Calculated properties

| formula | symmetry | system | functional | result | observed |
|---|---|---|---|---|---|
| iron zinc gallium germanide (Fe2ZnGa4Ge) | Pnnm, orthorhombic | temperature: 600, bands: hse06, carriers: holes, doping: 19 | strained cells' levels (r2SCAN, without spin-orbit coupling) | deformation potential E_def of the valence band 1.1 eV | - |
| MnCN2 | R-3m, rhombohedral | - | DFT-r2SCAN | inverse absorption coefficient α⁻¹ at 30.4 nm from time-dependent density functional theory 21.0 nm; inverse absorption coefficient α⁻¹ at 58.4 nm from time-dependent density functional theory 9.0 nm; TDDFT reflectance at 30.4 nm 0.84 %; TDDFT reflectance at 58.4 nm 10.5 % | - |
| Be3TeSe2 | Cmc21 | - | r2SCAN+rVV10 | net magnetic moment μ 0.00 μB/atom | - |
| strontium manganese oxide (SrMn2O3) | P-3m1, trigonal | - | r2SCAN+U | proportion of the positive part of the thermal expansion coefficient α at 300 K cancelled by phonons with Grüneisen parameter γ < 0, from r2SCAN with a Hubbard U correction 0.00 %; average linear thermal expansivity at T = 300 K from a full QHA calculation with r2SCAN+U 16.2 10⁻⁶/K | - |
| NbP2S8 | P-4n2, tetragonal | - | DFT-HSE06 | cell volume per atom 26.2 Å³/atom | volume 23.78 Å³/atom (diffraction) |
| SiO2 | R-3c, rhombohedral | - | DFT-r2SCAN | shear modulus of elasticity 66 GPa; Young's modulus of elasticity 171 GPa | SiO2 (amorphous): shear modulus 31.5 GPa (fused silica fibre); SiO2 (amorphous, vitreous silica): Young's modulus 72 GPa |
| CsCo2As2 | I4/mmm | - | DFT-r2SCAN | computed band gap Eg 0.00 eV | - |
| BaMg2Si2O7 | C2/c, monoclinic | - | DFT-HSE06 | computed Eg^dir 6.57 eV | - |
| sodium magnesium fluoride (Na2Mg3F8) | C2/m, monoclinic | - | DFT-HSE06 | computed band gap Eg 9.09 eV | - |
| potassium zinc scandium oxide (KZn2ScO4) | R-3m, rhombohedral | temperature: 300 | Boltzmann equation in r2SCAN | direction-averaged lattice contribution to the thermal conductivity at 300 K from Boltzmann transport theory at the r2SCAN level 13.68 W/(m K); lowest directional κL at 300 K (r2SCAN) 7.03 W/(m K); κL,max/κL,min (r2SCAN, 300 K) 2.4; r2SCAN average phonon linewidth-to-frequency ratio at 300 K 1.8 %; r2SCAN BTE coherent share of κ_lat at 300 K 1.94 % | - |
| EuDy2Ta2WN6 | Cmcm, orthorhombic | - | DFT-r2SCAN | calculated density 12.70 g/cm³; energy relative to the most stable decomposition products 103 meV per atom; electronic DOS g(EF) 0.07 per eV per atom | - |
| Sc-Hf-Au compound ScHfAu4 | P4/mmm, tetragonal | - | DFT-r2SCAN | shear modulus of elasticity 60 GPa; Young's modulus of elasticity 160 GPa | - |
| lanthanum actinium beryllium oxide (LaAcBe2O5) | Cc, monoclinic | - | DFT-r2SCAN | net magnetic moment μ 0.00 μB/atom | - |
| strontium indium arsenide (Sr3InAs3) | Pnma, orthorhombic | - | r2SCAN+rVV10 | shear modulus of elasticity 26 GPa; Young's modulus of elasticity 65 GPa | - |
| AlTa8IO25 | I-4 | - | DFT-HSE06 | computed Eg^dir 2.37 eV; calculated density 7.13 g/cm³; energy relative to the most stable decomposition products 74 meV per atom | - |
| YAP (YAlO3) | - | - | r2SCAN, at 300 K with vibrations | r2SCAN volume at 300 K including vibrational effects 10.29 Å³/atom | YAlO3 (P63/mmc): volume 12.34 Å³/atom (diffraction) |
| cadmium aluminum oxide (CdAl2O4) | Pnma, orthorhombic | (001) facet | DFT-r2SCAN | surface energy per unit area 1.42 J/m2 | - |
| Ba2CaMg2PbSb3 | P-3m1, trigonal | - | DFT-r2SCAN | computed band gap Eg 0.00 eV | - |
| scandium zirconium nitride (Sc2ZrN2) | Immm, orthorhombic | - | DFT-r2SCAN | calculated density 4.88 g/cm³; energy relative to the most stable decomposition products 70 meV per atom; electronic DOS g(EF) 0.51 per eV per atom | - |
| β-MnO2 | P42/mnm, tetragonal | start: r²SCAN | DFT (r2SCAN) | r²SCAN bandgap before the G₀W₀ correction 0.40 eV | - |
| ScTi2B4C | R-3m | (0001) surface | DFT-r2SCAN | surface energy per unit area 3.54 J/m2 | - |
| sodium chromium telluride (NaCr3Te3) | P63/m, hexagonal | - | DFT-r2SCAN | enthalpy of formation -0.47 eV atom⁻¹ | - |
| lithium barium ruthenium oxide (LiBa3Ru2O9) | Cmcm, orthorhombic | - | DFT-r2SCAN | shear modulus of elasticity 45 GPa; Young's modulus of elasticity 115 GPa | - |
| La2Cu2In | P4/mbm | - | anisotropic Eliashberg theory in r2SCAN | anisotropic Eliashberg Tc (r2SCAN) 2.2 K | - |